crystal & space group & case & experiment & theory & remark & result \\
\hline
Ru$_{2}$CoNiSi$_{8}$ & P4mm, no. 99 & at 12 GPa & - & DFT-PBEsol & - & electronic density of states near the Fermi level (within about 0.4 eV) 0.376 states/eV per atom \\
dolomite-type SrB$_{2}$SnO$_{6}$ & R$\bar{3}$, no. 148 & - & - & DFT-PBE & without LO-TO splitting & top zone-centre optical mode 1194 cm⁻¹ \\
WRuIr$_{2}$O$_{8}$ & Pmmm, no. 47 & - & - & SevenNet-l3i5 (machine-learned potential) & - & G$_{Hill}$ 80.80 GPa; VRH Young's modulus 217.6 GPa \\
B1 gallium nitride & - & at 10 GPa & GaN (P63mc) at ambient pressure: shear modulus = 118 GPa, Young's modulus = 308 GPa (single crystal) & PET-OMat-S (machine-learned potential) & - & G$_{Hill}$ 155.0 GPa; VRH Young's modulus 384.1 GPa; ΔH relative to P63/mmc 133.0 meV per atom \\
ordered Cd$_{0.5}$Zn$_{0.5}$O & P3m1, no. 156 & -0.5% biaxial strain in the (0001) plane & - & SevenNet-l3i5 (machine-learned potential) & - & E$_{strained}$ − E$_{unstrained}$ 0.305 meV per atom; ⟨σ$_{∥}$⟩ (tension positive) -0.670 GPa \\
YGa$_{2}$InN$_{4}$ & I$\bar{4}$m2, no. 119 & - & - & PET-MAD-S 1.6 (machine-learned potential) & - & lowest q = 0 optical phonon frequency ν$_{opt}$ (minus sign if imaginary) -264.0 cm⁻¹ \\
NaLaHf2O6 & P4/mmm & - & - & MACE-MPA-0 (machine-learned potential) & without LO-TO splitting & top zone-centre optical mode 789 cm⁻¹ \\
ordered W$_{0.5}$Mo$_{0.5}$Se$_{2}$ & - & two-dimensional crystal, +3% biaxial strain in its plane & - & GFN1-xTB (tight binding) & - & E$_{strained}$ − E$_{unstrained}$ 18.42 meV per atom; average in-plane stress (tensile positive) 2.921 N/m \\
Ba$_{2}$SnPbO$_{6}$ & P4/mmm, no. 123 & P4/mmm order with 33% unlike pairs & - & DFT-HSE06 & - & calculated band gap E$_{g}$ 0.29 eV \\
TiTaCr$_{2}$C$_{2}$ & P4mm, no. 99 & - & - & DFT (LDA) & doubtful: it includes the strain energy of another functional's geometry & formation energy per atom -0.55 eV per atom \\
In$_{2}$GaSb$_{3}$ & P3m1, no. 156 & +1.5% biaxial strain in the (10-10) plane & - & WC & - & calculated band gap E$_{g}$ 0.00 eV \\
Pt$_{2}$Si (diplatinum silicide) & P$\bar{6}$2m, no. 189 & -3% biaxial strain in the (0001) plane & unstrained Pt2Si (I4/mmm): volume = 15.49 Å³/atom (diffraction) & r2SCAN+SOC & - & volume per atom 14.4 Å3/atom \\
ordered Sn$_{0.5}$Ge$_{2.5}$N$_{4}$ & F$\bar{4}$3m, no. 216 & - & - & DFT-PBE & - & volume per atom 10.8 Å3/atom \\
TaW & R$\bar{3}$m, no. 166 & - & - & EAM (force field) & - & volume per atom 17.5 Å3/atom \\
Ba$_{3}$In$_{2}$O$_{6}$ & I4/mmm, no. 139 & -2.4% biaxial strain in the (100) plane, other dimensions held & - & DFT (LDA) & - & reciprocal of the direction-averaged inverse hole effective mass 0.908 m₀ \\
PTaBr$_{8}$ & P2/m, no. 10 & - & - & DFT (LDA) & doubtful: it includes the strain energy of another functional's geometry & formation energy per atom -0.89 eV per atom \\
PbSiCl$_{6}$ & C2, no. 5 & - & - & MACE-MPA-0+D3(BJ) (machine-learned potential) & without LO-TO splitting & top zone-centre optical mode 374 cm⁻¹ \\
Co1 Gd1 Ni4 & #65 & - & - & WC & - & electronic density of states near the Fermi level (within about 0.2 eV) 1.191 states/eV per atom; electron spin polarization in an energy window around E$_{F}$ -51.04 %; largest single-site spin moment (m$_{max}$) 6.853 μ_B \\
BaPbSn2O6 & P4/mmm & P4/mmm order with 67% unlike pairs & - & HSE06@PBE & - & calculated band gap E$_{g}$ 2.37 eV \\
NbMoGe$_{2}$Si$_{2}$ & F222, no. 22 & -0.75% uniaxial strain along [100] & - & DFT-PBE & - & volume per atom 15.1 Å3/atom \\
orthorhombic nickel germanide & Pnma, no. 62 & -3.6% biaxial strain in the (001) plane & unstrained NiGe (Pnma): volume = 13.40 Å³/atom (diffraction) & DFT-PBEsol & - & volume per atom 12.8 Å3/atom \\
Al$_{2}$NP & R3m, no. 160 & +1.6% uniaxial strain along [1-100] & - & DFT-PBEsol & - & E$_{strained}$ − E$_{unstrained}$ 1.262 meV per atom; uniaxial stress (+ tensile, − compressive) 2.028 GPa \\
HgCoOSe & P3m1, no. 156 & - & - & DFT-PBEsol & not the ground state & electronic density of states near the Fermi level (within about 0.2 eV) 0.783 states/eV per atom; ⟨v$_{F}$⟩ 3.806 10⁵ m/s; electron spin polarization in an energy window around E$_{F}$ 4.54 % \\
InGa$_{2}$AlP$_{4}$ & Pm, no. 6 & - & - & rSCAN & - & CBM effective mass 0.32 m₀ \\
TaSi5C3Ge3 & P3m1 & - & - & PET-OMAD-S (machine-learned potential) & - & volume per atom 15.5 Å3/atom \\
PtNi$_{3}$Al$_{4}$ & R3, no. 146 & - & - & DFT-PBE & - & formation energy per atom -0.74 eV per atom \\
ordered HfSe$_{1.5}$S$_{0.5}$ & - & two-dimensional crystal, +0.8% uniaxial strain along a shortest lattice vector & - & DFT-PBEsol & - & calculated min. direct gap 0.595 eV \\
PtNiGeSi & P2$_{1}$, no. 4 & +2% biaxial strain in the (100) plane & - & DFT-PBEsol & - & d$_{max}$ from Ge to its first coordination shell 2.978 Å; out-of-plane strain normal to (100) -2.491 % \\
Hf$_{3}$ZrSe$_{3}$STe$_{4}$ & Cm, no. 8 & - & - & PBE+D3(BJ) & - & volume per atom 26.4 Å3/atom \\
Pb$_{6}$HgZnSe$_{8}$ & P2/m, no. 10 & -2.4% biaxial strain in the (001) plane & - & MACE-MPA-0 (machine-learned potential) & - & E$_{strained}$ − E$_{unstrained}$ 4.226 meV per atom; ⟨σ$_{∥}$⟩ (tension positive) -0.936 GPa \\
IrCo$_{2}$NiCu$_{4}$ & P4/mmm, no. 123 & - & - & DFT-PBEsol & - & electronic density of states near the Fermi level (within about 0.2 eV) 1.002 states/eV per atom; electron spin polarization in an energy window around E$_{F}$ -57.28 %; largest single-site spin moment (m$_{max}$) 1.612 μ_B \\
NbWMo$_{2}$Se$_{8}$ & P$\bar{6}$m2, no. 187 & +1.5% uniaxial strain along [1-100], other dimensions held & - & r2SCAN+rVV10 & - & electronic density of states near the Fermi level (within about 0.4 eV) 0.219 states/eV per atom \\